First-principles data

HSE06 hybrid DFT predicts that Al2Cu3Ta (#194) has a calculated band gap of 0.0 eV.

HSE06+D3(BJ) predicts that C10H4Cl5NO2S (#2) has a calculated band gap of 3.3 eV.

r2SCAN0 predicts that MnCu2SiS3Se (#8) (under 2.5 GPa) has a calculated band gap of 3.5 eV.

revTPSS predicts that Pd3Ag2Bi (Cmmm) (on the lattice of Pd3Ag2Sn) has a calculated band gap of 0.0 eV.

GW (G0W0 from HSE06) gives C18H14O2Se2 (P-1) (+1.5% biaxial strain in the (010) plane) a calculated band gap of 2.3 eV.

HSE06 hybrid DFT gives BaTeP2O8 (#12) a calculated band gap of 4.3 eV.

r2SCAN+rVV10 gives AsSbSeTe2 (#160) (remark: doubtful: the gap is so narrow that the bands may be crossed or inverted) a calculated band gap of 0.1 eV.

HSE06 hybrid DFT gives K3Na2AuO2Te (P-4m2) (+2% biaxial strain in the (001) plane, other dimensions held) a calculated band gap of 2.7 eV.

HSE06 hybrid DFT predicts that MnNi5Ga6 (Immm) (remark: not the ground state) has a calculated band gap of 0.0 eV.

r2SCAN meta-GGA gives LiK2Rb3Sb2 (#166) a calculated band gap of 1.1 eV.

r2SCAN+D3(BJ) gives SbAs5S3Se6 (Cm) (+1.5% uniaxial strain along [100]) a calculated band gap of 0.7 eV.

DFT (PBEsol) predicts that 6H-SiC (P63mc) (started as P63mc (form 2)) has a calculated band gap of 1.9 eV. Measurements on it find a band gap of 3.03 eV (6H).

HSE06 hybrid DFT gives Al2ZnB6 (#191) (P6/mmm ordered phase, 42% dissimilar pairs) a calculated band gap of 0.0 eV.

evGW@r2SCAN predicts that Ge3SiC4 (P-6m2) (+1% uniaxial strain along [11-20]) has a calculated band gap of 2.2 eV.

r2SCAN meta-GGA gives Hg2MgS3 (#9) (+2.4% axial strain along [010] at fixed cross-section) a calculated band gap of 1.0 eV.

vdW-DF-C09 gives cubic strontium titanium oxide (#221) (+3% [001]/[110] shear strain) a calculated band gap of 1.8 eV. In experiments on unstrained SrTiO3 (Pm-3m), the band gap is 3.2 eV (powder, photoelectrochemical photocurrent spectrum).

HSE06 hybrid DFT gives Mg5Hg2S7 (#119) a calculated band gap of 2.0 eV.

HSEsol gives NiCa2N2 (#139) (+3.6% [001]/[110] shear strain) a calculated band gap of 2.4 eV.

PBE0 gives CdMgSi2As4 (#39) a calculated band gap of 0.8 eV.

TPSS gives Ga2Co3Mn (#164) (under 6 GPa) a calculated band gap of 0.0 eV.

DFT-LDA gives beryllium telluride (BeTe) (#136) a calculated band gap of 1.9 eV. When BeTe (F-43m) is measured, the band gap is 2.8 eV (indirect).

evGW0@r2SCAN predicts that GaSrSiH (#156) (-2.4% equibiaxial strain in (10-10)) has a calculated band gap of 0.9 eV.

DFT-LDA gives Ga2As2Se3Te3 (#10) (using the Ga2Sb2Se3Te3 cell parameters) a calculated band gap of 0.0 eV.

rVV10 predicts that C10H10F6ClN2P (C2/m) (+3% shear strain between [100] and [010]) (remark: doubtful: the differences between the cells may be largely numerical noise or rounding) has a calculated band gap of 4.2 eV.

HSE06 hybrid DFT predicts that BaSrTaNbO6 (F-43m) has a calculated band gap of 0.0 eV.

HSE06 hybrid DFT gives Hg5MgS6 (#155) (using the MgHg5Se6 cell parameters) a calculated band gap of 0.6 eV.

mBEEF predicts that CoBa2B2O6 (#166) (+3.6% equibiaxial strain in (0001)) has a calculated band gap of 0.0 eV.

r2SCAN meta-GGA gives Al5As4Sb (#82) (uniaxial [001] strain of +1.5%) a calculated band gap of 1.6 eV.

HSE06 hybrid DFT gives Mn2HfBa3O9 (#164) (+3% [0001]/[11-20] shear strain) a calculated band gap of 2.6 eV.

DFT (PBEsol) gives Rh2CoPb (I4/mmm) a calculated band gap of 0.0 eV.

r2SCAN+rVV10 gives C2Cl4N3P (Cmcm) (-1% uniaxial strain along [001]) a calculated band gap of 3.9 eV.

r2SCAN0 gives AlZn2CuTe4 (#5) a calculated band gap of 3.0 eV.